Computed values

We ran HSEsol on tetragonal BaCd$_{2}$Sb$_{2}$ [I4/mmm, tetragonal] and found that its atomic volume is 30 Å^3/atom.

We ran DFT (PBEsol) on Hf5CuSn3 [P63/mcm] and found that its atomic volume is 20 Å^3/atom.

We ran r2SCAN+rVV10 on rhombohedral Na$_{2}$Sn(OH)$_{6}$ [R-3, rhombohedral] and found that its atomic volume is 9 Å^3/atom.

We ran r2SCAN meta-GGA on tetragonal KMg$_{4}$Ge$_{2}$Sb [P4/mmm, tetragonal] and found that its atomic volume is 25 Å^3/atom.

When trigonal KAu$_{3}$Po$_{2}$ [P-3m1, trigonal] is calculated with r2SCAN+rVV10, the atomic volume is 32 Å^3/atom.

When Fe2VS4 [Pc] is calculated with r2SCAN+rVV10, the atomic volume is 17 Å^3/atom.

Measurements on MgGa (I41/a) find a volume of 19.16 Å³/atom (diffraction). When tetragonal MgGa [P4/mmm, tetragonal] is calculated with DFT (PBE), the atomic volume is 19 Å^3/atom.

When tetragonal GdFe$_{4}$Si$_{4}$ [P4/nmm, tetragonal] is calculated with r2SCAN meta-GGA, the atomic volume is 13 Å^3/atom.

When orthorhombic CaVSiO$_{4}$ [Imma, orthorhombic] is calculated with r2SCAN+U, the atomic volume is 11 Å^3/atom.

When TlSbTeSe [Pm] is calculated with r2SCAN+rVV10, the atomic volume is 31 Å^3/atom.

We ran DFT (PBE) on rhombohedral Zn$_{2}$Mn$_{3}$O$_{8}$ [R-3m, rhombohedral] and found that its atomic volume is 11 Å^3/atom.

We ran LAK on rhombohedral Li$_{4}$SrP$_{2}$ [R-3m, rhombohedral] and found that its atomic volume is 18 Å^3/atom.

We ran r2SCAN meta-GGA on NaNiH3 [Pm-3m] and found that its atomic volume is 8 Å^3/atom.

We ran r2SCAN meta-GGA on tetragonal BaSrMn$_{4}$P$_{4}$ [P4/mmm, tetragonal] and found that its atomic volume is 21 Å^3/atom.

Experiment gives GeO2 (P42/mnm) a volume of 9.21 Å³/atom (diffraction). When GeO2 [I-4m2] is calculated with HSE06 hybrid DFT, the atomic volume is 18 Å^3/atom.

When monoclinic Li$_{6}$OF$_{4}$ [C2/m, monoclinic] is calculated with r2SCAN meta-GGA, the atomic volume is 9 Å^3/atom.

We ran r2SCAN+rVV10 on rhombohedral K$_{2}$Zn(CO$_{3}$)$_{2}$ [R-3m, rhombohedral] and found that its atomic volume is 12 Å^3/atom.

When rhombohedral MgTi$_{4}$N$_{2}$ [R-3m, rhombohedral] is calculated with r2SCAN meta-GGA, the atomic volume is 14 Å^3/atom.

In the lab, Ca2SiO4 (P21/c) shows a volume of 12.32 Å³/atom (diffraction). We ran r2SCAN meta-GGA on Ca2SiO4 [Fd-3m] and found that its atomic volume is 12 Å^3/atom.

When rhombohedral Ir$_{3}$GaSnS$_{2}$ [R-3m, rhombohedral] is calculated with r2SCAN meta-GGA, the atomic volume is 17 Å^3/atom.

We ran r2SCAN+U+rVV10 on tetragonal Tl$_{3}$CrCl$_{5}$ [P4/mbm, tetragonal] and found that its atomic volume is 28 Å^3/atom.

When monoclinic CdV$_{2}$O$_{5}$Cl$_{2}$ [P2$_{1}$/m, monoclinic] is calculated with r2SCAN+rVV10, the atomic volume is 17 Å^3/atom.

When Tm2S3 (R-3c) is measured, the volume is 24.11 Å³/atom (diffraction). We ran HSE06 hybrid DFT on orthorhombic Tm$_{2}$S$_{3}$ [Fddd, orthorhombic] and found that its atomic volume is 25 Å^3/atom.

Experimentally, NaMnF3 (Pnma) has a volume of 12.76 Å³/atom (diffraction). When tetragonal NaMnF$_{3}$ [I4/mcm, tetragonal] is calculated with r2SCAN+U, the atomic volume is 13 Å^3/atom.

Experimentally, CeRu2B2 (F222) has a volume of 14.73 Å³/atom (diffraction). We ran r2SCAN meta-GGA on CeRu2B2 [Fddd] and found that its atomic volume is 15 Å^3/atom.

When chalcopyrite BeGeP$_{2}$ is calculated with r2SCAN meta-GGA, the atomic volume is 17 Å^3/atom.

When ZrFeCo2 [Fm-3m] is calculated with r2SCAN meta-GGA, the atomic volume is 14 Å^3/atom.

When Li2MnAgP2 [P-4m2] is calculated with r2SCAN meta-GGA, the atomic volume is 16 Å^3/atom.

When Li2Er2Cr4O15 [P1] is calculated with r2SCAN+U, the atomic volume is 15 Å^3/atom.

We ran r2SCAN+rVV10 on monoclinic FeNbS$_{3}$ [P2$_{1}$/m, monoclinic] and found that its atomic volume is 19 Å^3/atom.

We ran r2SCAN meta-GGA on Li5Mn4N6 [Cm] and found that its atomic volume is 9 Å^3/atom.

When K2AgTaS4 (Fddd) is measured, the volume is 27.69 Å³/atom (diffraction). We ran r2SCAN+rVV10 on orthorhombic K$_{2}$AgTaS$_{4}$ [Fddd, orthorhombic] and found that its atomic volume is 27 Å^3/atom.